First-principles data

With mBEEF, we obtain for Au4 Ca2 Ga1 Ge3 in P4̄m2, No. 115 (external pressure of 8 GPa) a cell volume per atom of 18.6 Å³ per atom.
With HSE06+D3(BJ), we obtain for methyl cyanide in P2₁/c, No. 14 a cell volume per atom of 10.2 Å³ per atom. As measured, it has a volume of 9.72 Å³/atom (293 K, diffraction).
With rev-vdW-DF2, we obtain for Cl2 In3 Nb1 P2 in Fmm2, No. 42 a cell volume per atom of 25.2 Å³ per atom.
With SevenNet-l3i5 (machine-learned potential), we obtain for Ca2ZnSn2 in C2/m a cell volume per atom of 26.9 Å³ per atom.
With WC, we obtain for Bi2 Na1 O6 Sc1 in R3, No. 146 a cell volume per atom of 14.3 Å³ per atom.
Calculations on Al12 Cu1 Pt1 in R3̄, No. 148 with r2SCAN yield a cell volume per atom of 15.3 Å³ per atom.
With PBEsol, we obtain for lithium orthotantalate in Pmn2₁, No. 31 (external pressure of 7.5 GPa) a cell volume per atom of 9.8 Å³ per atom. When Li3TaO4 (C2/c) at ambient pressure is measured, the volume is 9.43 Å³/atom (293 K, diffraction).
Calculations on NaSb3O4Br2 in Amm2 with MACE-MPA-0 (machine-learned potential) yield a cell volume per atom of 18.9 Å³ per atom.
Calculations on C₃₂H₃₄N₂O₂S₂ in P1̄, No. 2 (external pressure of 3 GPa) with rVV10 yield a cell volume per atom of 7.8 Å³ per atom. Experimentally, C32H34N2O2S2 (P-1) at ambient pressure has a volume of 9.44 Å³/atom (173 K, diffraction).
With PET-MAD-S 1.6 (machine-learned potential), we obtain for Au1 Zn5 in F4̄3m, No. 216 a cell volume per atom of 14.8 Å³ per atom.
Calculations on VAu6Cu in P4/mmm with MACE-MPA-0 (machine-learned potential) yield a cell volume per atom of 17.1 Å³ per atom.
Calculations on Ir2Sn2SeS in Pc (-2.4% biaxial strain in the (010) plane) with PBEsol yield a cell volume per atom of 18.7 Å³ per atom.
Calculations on sulfur(IV) oxide in Cc, No. 9 with rev-vdW-DF2 yield a cell volume per atom of 18.3 Å³ per atom. In experiments on SO2 (Aea2), the volume is 18.45 Å³/atom (143 K, diffraction).
Calculations on Ge1 Rh2 Ti1 in Fm3̄m, No. 225 with PBEsol+SOC yield a cell volume per atom of 14.0 Å³ per atom.
With r²SCAN+rVV10, we obtain for FeSn2 in I4/mcm (-1.6% biaxial strain in the (001) plane) (remark: doubtful) a cell volume per atom of 18.5 Å³ per atom. As measured, unstrained FeSn2 (I4/mcm) has a volume of 18.92 Å³/atom (295 K, diffraction).
Calculations on C1 Se2 Sn6 in C2/m, No. 12 with PBEsol yield a cell volume per atom of 23.7 Å³ per atom.
Calculations on rutile titania with GFN1-xTB (tight binding) yield a cell volume per atom of 9.3 Å³ per atom. Experimentally, it has a volume of 10.40 Å³/atom (diffraction).
Calculations on Al1 As3 In5 Sb3 in Amm2, No. 38 with r2SCAN (remark: doubtful: this method may have relaxed the cell to another structure than the given one) yield a cell volume per atom of 25.5 Å³ per atom.
Calculations on B2 barium monoxide with B1WC yield a cell volume per atom of 17.4 Å³ per atom.
With r2SCAN, we obtain for Ag2HgSiSe2Te2 in Pm a cell volume per atom of 28.5 Å³ per atom.
With rVV10, we obtain for alpha-krypton difluoride a cell volume per atom of 18.3 Å³ per atom.
Calculations on Al2 B1 In1 P4 in Imm2, No. 44 with PBEsol yield a cell volume per atom of 19.2 Å³ per atom.
Calculations on HfNi4Au in F-43m with r2SCAN yield a cell volume per atom of 12.8 Å³ per atom.
Calculations on Ag2 Co1 Sn4 in C2/m, No. 12 with PBEsol yield a cell volume per atom of 20.5 Å³ per atom.
Calculations on PdAu3Ga6 in P3m1 (at 12 GPa) with PBEsol yield a cell volume per atom of 16.6 Å³ per atom.
With r2SCAN, we obtain for CsNaBi2Ti4O12 in Amm2 (-1.5% biaxial strain in the (001) plane) a cell volume per atom of 13.8 Å³ per atom.
With optB88-vdW, we obtain for C₁₈H₁₄O₂S₂ in P1̄, No. 2 (external pressure of 4 GPa) a cell volume per atom of 8.6 Å³ per atom. Measurements on C18H14O2S2 (P-1) at ambient pressure find a volume of 10.94 Å³/atom (293 K, diffraction).
Calculations on Pb3Zn5S6Te2 in P3m1 with r²SCAN+rVV10+SOC yield a cell volume per atom of 26.3 Å³ per atom.
Calculations on Cl5 S1 Tl2 V1 in I4mm, No. 107 with HSE06 yield a cell volume per atom of 26.7 Å³ per atom.
Calculations on Ge1 Li2 Mg1 in F4̄3m, No. 216 with PBEsol yield a cell volume per atom of 16.3 Å³ per atom.
With PET-OMat-S (machine-learned potential), we obtain for As2 Ce1 Pd1 in P4/nmm, No. 129 a cell volume per atom of 20.2 Å³ per atom.
Calculations on C₉H₃BCl₄F₂N₂ in P1̄, No. 2 with PET-OMAD-S+D3(BJ) (machine-learned potential) yield a cell volume per atom of 13.3 Å³ per atom. In the lab, it shows a volume of 13.74 Å³/atom (90 K, diffraction).